{"compound": "wurtzite GaN", "space_group": "P63mc", "method": "PW91", "volume per atom [Å³/atom]": 11.9, "experimental value": "volume 11.52 Å³/atom (diffraction)"}
{"compound": "Ge3Si5", "space_group": "Pm", "system": "-1.6% uniaxial strain along [100]", "method": "DFT-PBE", "volume per atom [Å³/atom]": 21.4}
{"compound": "SnCu3O4", "space_group": "P2/m", "system": "at 1.5 GPa", "method": "DFT-PBEsol", "volume per atom [Å³/atom]": 12.1}
{"compound": "4H-SnS2", "method": "rev-vdW-DF2", "volume per atom [Å³/atom]": 23.1}
{"compound": "In2PBi", "space_group": "R3m", "method": "DFT-PBE", "volume per atom [Å³/atom]": 33.2}
{"compound": "PtK2H4", "space_group": "I4/mmm", "system": "-2.4% uniaxial strain parallel to [100]", "method": "PET-OMat-S (machine-learned potential)", "volume per atom [Å³/atom]": 18.5}
{"compound": "Pt3ZrSe8", "space_group": "P2/m", "method": "PBE+D3(BJ)", "volume per atom [Å³/atom]": 21.4}
{"compound": "Al4CuMgO8", "space_group": "F-43m", "method": "SevenNet-0 (machine-learned potential)", "volume per atom [Å³/atom]": 9.7}
{"compound": "stannite SnZnCu2Se4", "system": "(100) plane strained biaxially by +1.5%", "method": "DFT-r2SCAN", "volume per atom [Å³/atom]": 23.4, "experimental value": "unstrained SnZnCu2Se4 (I-42m): volume 22.93 Å³/atom (diffraction)"}
{"compound": "ZnMgO2", "space_group": "P-4m2", "system": "P = 15 GPa", "method": "rigid-ion Morse (force field)", "volume per atom [Å³/atom]": 9.8}
{"compound": "tetragonal perovskite TiSnO3", "method": "MACE-MPA-0 (machine-learned potential)", "remark": "doubtful: it relaxed to a cell whose proportions differ from the given one's by over 8%", "volume per atom [Å³/atom]": 14.7}
{"compound": "Ge-III", "system": "+1.2% uniaxial strain parallel to [110]", "method": "GFN1-xTB (tight binding)", "volume per atom [Å³/atom]": 22.5, "experimental value": "unstrained Ge (P43212): volume 20.45 Å³/atom (diffraction)"}
{"compound": "Hf2S2SeTe", "space_group": "Pm", "system": "-0.5% uniaxial strain parallel to [010]", "method": "PBE+D3(BJ)", "volume per atom [Å³/atom]": 24.0}
{"compound": "Sn3N4", "space_group": "I-43d", "method": "SevenNet-l3i5 (machine-learned potential)", "volume per atom [Å³/atom]": 15.7}
{"compound": "ZnCdMg2Te4", "space_group": "P3m1", "system": "P3m1 ordered phase, 40% dissimilar pairs", "method": "DFT-PBEsol", "volume per atom [Å³/atom]": 32.2}
{"compound": "SnPt2Fe2Sb", "space_group": "R3m", "method": "DFT-PBEsol", "volume per atom [Å³/atom]": 18.7}
{"compound": "LaAl6", "space_group": "Pm-3m", "method": "DFT-r2SCAN", "volume per atom [Å³/atom]": 31.4}
{"compound": "L1₁-ordered CuPt", "system": "+2% uniaxial strain parallel to [0001]", "method": "DFT (LDA)", "volume per atom [Å³/atom]": 13.2}
{"compound": "wurtzite InP", "space_group": "P63mc", "method": "GFN1-xTB (tight binding)", "volume per atom [Å³/atom]": 26.7, "experimental value": "InP (F-43m): volume 25.03 Å³/atom (diffraction)"}
{"compound": "Al2GaN3", "space_group": "Pm", "method": "PET-MAD-S 1.6 (machine-learned potential)", "volume per atom [Å³/atom]": 10.8}
{"compound": "CsLuTi2O6", "space_group": "Amm2", "system": "at 3 GPa", "method": "SevenNet-l3i5 (machine-learned potential)", "volume per atom [Å³/atom]": 12.7}
{"compound": "CrWO4", "space_group": "P-421m", "system": "(110) plane strained biaxially by +1.5%", "method": "PET-OMat-S (machine-learned potential)", "remark": "doubtful: it relaxed to a cell whose proportions differ from the given one's by over 8%", "volume per atom [Å³/atom]": 11.6}
{"compound": "Te3MoO12", "space_group": "R-3", "system": "(0001) plane strained biaxially by +1%", "method": "optB88-vdW", "volume per atom [Å³/atom]": 13.1}
{"compound": "wurtzite SiC", "system": "(11-20) plane strained biaxially by -2%", "method": "MACE-MPA-0 (machine-learned potential)", "volume per atom [Å³/atom]": 10.3, "experimental value": "unstrained SiC (P63mc): volume 10.34 Å³/atom (diffraction)"}
{"compound": "GaLiAs2O7", "space_group": "C2", "method": "PET-OMat-S (machine-learned potential)", "volume per atom [Å³/atom]": 11.9}
{"compound": "VTaO4", "space_group": "Cmmm", "method": "CHGNet 0.3.0 (machine-learned potential)", "volume per atom [Å³/atom]": 11.5}
{"compound": "Ag6AsPO8", "space_group": "P23", "method": "PBE+D3", "volume per atom [Å³/atom]": 14.3}
{"compound": "enargite-type Cu3PS4", "method": "PET-MAD-S 1.6+D3(BJ) (machine-learned potential)", "volume per atom [Å³/atom]": 16.8, "experimental value": "volume 17.52 Å³/atom (diffraction)"}
{"compound": "PtSnS4", "space_group": "P2/m", "system": "(001) plane strained biaxially by -2.25%", "method": "PBE+D3(BJ)", "volume per atom [Å³/atom]": 19.3}
{"compound": "NiPdPt2Fe2", "space_group": "Cm", "method": "PET-OMat-S (machine-learned potential)", "volume per atom [Å³/atom]": 13.1}
{"compound": "LaLuO3", "space_group": "R-3c", "system": "at 16 GPa", "method": "MACE-MPA-0 (machine-learned potential)", "volume per atom [Å³/atom]": 13.4}
{"compound": "Ba2Zr2Ge3O12", "space_group": "R-3", "method": "PET-OMat-S (machine-learned potential)", "volume per atom [Å³/atom]": 12.8}